Formula & Space group & Functional & Remark & Result & observed \\
\hline
thallium hexachlorostannate & #225 & LDA & - & mean atomic volume 25.1 Å3/atom & volume 27.53 Å³/atom (diffraction) \\
GeSiO4 & #22 & SevenNet-l3i5+D3(BJ) (machine-learned potential) & - & E_f -2.19 eV per atom & - \\
InGaAl2O6 & #1 & r2SCAN & - & unit-cell edge length a 3.046 Å; b-axis lattice constant 5.926 Å; length of lattice vector c 6.334 Å; theoretical density 5.155 g/cc; mean distance to the closest neighbouring atom 1.854 Å; average distance d_avg from Ga to the 6 nearest atoms 1.999 Å & - \\
VWMoSi6 & #42 & PET-MAD-S 1.6 (machine-learned potential) & without LO-TO splitting & highest optical phonon frequency at Γ 454 1/cm & - \\